Computed values

ordered VSe1.5Te0.5 (P3m1) was studied in PBE+D3(BJ), where its crystal density equals 6.462 g/cc, its average nearest-neighbour interatomic distance equals 2.509 angstrom, its unit-cell edge length a equals 3.369 angstrom, its lattice parameter c equals 24.39 angstrom and its average distance from the V site to its 6 nearest neighbors equals 2.528 angstrom.
orthorhombic LaBa2Cu3O7 was studied in DFT-PBEsol (remark: doubtful), where its DOS within ~0.4 eV of E_F equals 0.361 states/eV per atom.
Within rigid-ion Morse (force field), orthorhombic perovskite strontium zirconate (Pnma) is found to have an energy per atom referenced to the Imma structure of -3.94 meV/atom.
Within DFT-PBE, CoAgInSb (Pmn21) is found to have an atomic volume of 20.4 Å^3/atom.
VTa2NbO8 (Cmm2) (+2% equibiaxial strain in (001)) was studied in LAK, where its magnetization M equals 0.32 μ_B/atom.
Within SevenNet-0 (machine-learned potential), Ti5S8 (C2/m) (-1.2% equibiaxial strain in (001)) is found to have an atomic volume of 18.0 Å^3/atom.
Within DFT-PBEsol, CuGaW2O8 (P2) (-3% biaxial strain in the (001) plane) is found to have a longest W–neighbour distance in the first coordination sphere of 2.025 angstrom and a perpendicular strain ε_⊥ along the (001) normal of 2.636 %.
Within DFT-PBE, aluminum antimonide is found to have a crystal density of 4.097 g/cc, an average nearest-neighbour interatomic distance of 2.695 angstrom, a unit-cell edge length a of 6.224 angstrom and a minimum pair distance r_min around Al sites of 2.695 angstrom. Experimentally, AlSb (F-43m) has a density of 4.25 g/cm³ (zincblende) and a = 6.138 Å (zincblende, 300 K).
Rb3Cl2I (P-6m2) was studied in DFT (LDA), where its average electron effective mass equals 0.38 m0.
silica (P1) (-0.5% equibiaxial strain in (001)) was studied in DFT-PBEsol, where its atomic volume equals 17.3 Å^3/atom. When unstrained SiO2 (P1) is measured, the volume is 14.74 Å³/atom (diffraction).
NbW2MoSi8 (Cmmm) (-3% biaxial strain in the (100) plane) was studied in DFT-r2SCAN, where its unit-cell edge length a equals 4.607 angstrom, its cell length b equals 7.660 angstrom, its lattice parameter c equals 8.845 angstrom, its crystal density equals 8.312 g/cc, its average nearest-neighbour interatomic distance equals 2.543 angstrom and its shortest bond length from Si to its first coordination sphere equals 2.537 angstrom.
Cd2CrO4 (I4/mmm) was studied in PET-OMat-S (machine-learned potential), where its lowest Γ-point phonon frequency excluding acoustic modes (imaginary reported as negative) equals -75.65 cm⁻¹.
Within DFT-PBEsol, ordered W0.5Mo0.5N (R3) (+2.4% biaxial (11-20) strain at constant perpendicular cell length) (remark: doubtful) is found to have an E_strain of 32.61 meV/atom.
Within DFT (LDA), In3AuSn (Cm) is found to have a DOS within ~0.2 eV of E_F of 0.475 states/eV per atom.
Within DFT-r2SCAN, a 2D form of NbWS2Se2 (in-plane strain: +1.6%, biaxial) (remark: doubtful) is found to have a work function of 5.63 eV.
Within DFT-PBE, ordered Ga0.5Al0.5P (R3m) is found to have a lowest Γ-point phonon frequency excluding acoustic modes (imaginary reported as negative) of 93.57 cm⁻¹.